Calculated properties

Ga2O3 (space group No. 206)
functional: HSE06@PBE
calculated Eg (direct): 4.293 eV
observed: Ga2O3 (β, C2/m): smallest direct gap = 4.9 eV (ARPES)

ordered InTe0.5Se0.5, two-dimensional structure, in-plane εxx = εyy = +2.25%
functional: DFT-PBEsol
remark: doubtful
ionisation energy: 5.47 eV

As4CdGeP2 (space group No. 187)
functional: MACE-MPA-0 (machine-learned potential)
volume per atom: 20.0 Å³/atom

Si7C6Ge (space group R3m), at 3 GPa
functional: GFN1-xTB (tight binding)
DOS within ~0.4 eV of EF: 0.170 states/eV per atom

FeMoTi2 (space group No. 10)
functional: DFT-PBE
unit cell dimension a: 2.766 Å
lattice parameter b: 4.139 Å
cell parameter along the c axis: 5.138 Å
theoretical density: 7.059 g cm⁻³
mean NN distance: 2.568 Å
interaxial angle β in the conventional cell: 98.12 degrees

ordered Hg0.5Zn0.5S (space group No. 156)
functional: PET-OMat-S (machine-learned potential)
lowest zone-center optical phonon frequency (negative if imaginary): 44.19 1/cm

Gd3Mg2Tl2 (space group No. 194)
functional: PBE+U
volume per atom: 28.8 Å³/atom

LiMo3S6 (space group No. 164), 4.5 GPa
functional: GFN1-xTB (tight binding)
DOS within ~0.2 eV of EF: 0.610 states/eV per atom

BiLiSe2 (space group No. 99)
functional: DFT-PBE
direction-averaged hole mass mh (harmonic mean): 0.195 mₑ

ordered Zr0.25Ti0.75O2 (space group No. 65), under +3% shear between [100] and [010]
functional: rigid-ion Morse (force field)
remark: without LO-TO splitting
highest Γ-point phonon frequency: 918 1/cm

HfN4Nb3 (space group No. 8)
functional: DFT-PBE
DOS within ~0.4 eV of EF: 0.321 states/eV per atom

MnNaO3Sr (space group No. 64)
functional: PBE+U
unit cell dimension a: 5.581 Å
lattice parameter b: 11.23 Å
cell parameter along the c axis: 11.99 Å

ordered Ga0.4Al0.6Sb (space group No. 160)
functional: DFT (LDA)
ΔEf: -0.13 eV/atom

Re4S3Se3Te2 (space group P3m1), on the lattice of W4S3Se3Te2
functional: rev-vdW-DF2
calculated VBM–CBM gap: 0.00 eV

O4TiV (space group No. 30), -3.6% (100) biaxial strain
functional: DFT-r2SCAN
DOS within ~0.4 eV of EF: 0.401 states/eV per atom
spin polarization near EF: 99.91 %
maximum atom-resolved spin moment: 1.022 μB

Cu2La (space group No. 191)
functional: DFT-PBEsol
DOS within ~0.2 eV of EF: 0.613 states/eV per atom
mean magnitude of the group velocity on the Fermi surface: 5.371 10⁵ m/s

beta-CSi, +3% (111) biaxial strain, out-of-plane dimension fixed
functional: DFT-PBEsol
CBM effective mass: 0.30 mₑ
observed: unstrained CSi (zincblende, F-43m): electron mass = 0.31 m_e

ordered Mg0.5Hg0.5Se0.5Te0.5 (space group No. 160)
functional: MACE-MPA-0 (machine-learned potential)
volume per atom: 32.3 Å³/atom

Cr2F5 (space group C2/c), spins ferromagnetic
functional: vdW-DF2
total magnetic moment per atom: 1.00 μ_B/atom

SbSn (space group No. 53), -3% (001) biaxial strain
functional: DFT-PBEsol
volume per atom: 26.8 Å³/atom
observed: unstrained SbSn (Fm-3m): volume = 28.79 Å³/atom (diffraction)

CdZnSSe (space group P3m1)
functional: DFT-PBE
calculated VBM–CBM gap: 0.69 eV
observed: Cd0.5Zn0.5S0.5Se0.5 (wurtzite, P63mc): band gap = 2.43 eV (film, 300 K, optical transmission)

Na4Cr4PAs3 (space group Pmm2), +1.6% uniaxial strain along [001]
functional: DFT-PBE
total magnetic moment per atom: 0.75 μ_B/atom

CdInO4Sc (space group No. 160)
functional: DFT-PBEsol
volume per atom: 13.7 Å³/atom

1T-HfSe2, +1.5% (0001) biaxial strain, out-of-plane dimension fixed
functional: PBE+D3(BJ)
calculated VBM–CBM gap: 0.34 eV
observed: unstrained HfSe2 (P-3m1): band gap = 1.0 eV (295 K, scanning tunnelling spectroscopy)